First-principles data

formula & space group & theory & mean atomic volume [A^3/atom] & expt. \\
\hline
Ba2LuCu3O6 & P4/mmm & DFT (r2SCAN) & 14.5 & volume 14.55 Å³/atom (diffraction) \\